First-principles data

Ba2MgAsSb, (100) film, about 10 Å thick (on the ordered crystal's own axes), with Sr for the outermost Ba / HSE12s / calculated band gap Eg 1.21 eV
Ag₅Cu₄ (Fmm2, no. 42) / HSE12 / calculated band gap Eg 0.00 eV
Cu₂InFeSe₄ (I4̄2m, no. 121), (100)-oriented surface, 5.6 Å thick layer / PBEsol / calculated band gap Eg 0.00 eV
Ag₂SnSi₃As₆ (P1, no. 1) / r2SCAN (remark: doubtful: so small a gap may close between the k-points) / calculated band gap Eg 0.09 eV
MnHfF6 (R-3), (10-10) surface, 8.3 Å film / HISS / calculated band gap Eg 5.88 eV
WMo₉ (P4/mmm, no. 123), (110)-oriented surface, 4.4 Å thick layer / r²SCAN+SOC / calculated band gap Eg 0.00 eV
cotunnite (lead chloride) (Pnma, no. 62), (110)-oriented surface, 3.6 Å thick layer / HSE06 / calculated band gap Eg 4.36 eV; vs experimental value: PbCl2 (Pnma): band gap 4.86 eV (probably a direct gap, at an unstated temperature, from optical spectra, on microcrystals embedded in NaCl)
WSSe (Pm, no. 6), 2D slab, 4-layer-thick film / LDA / calculated band gap Eg 1.01 eV; vs experimental value: WSSe (P3m1): optical gap 1.89 eV (film, 1 layer, 4 K, reflectance contrast and photoluminescence)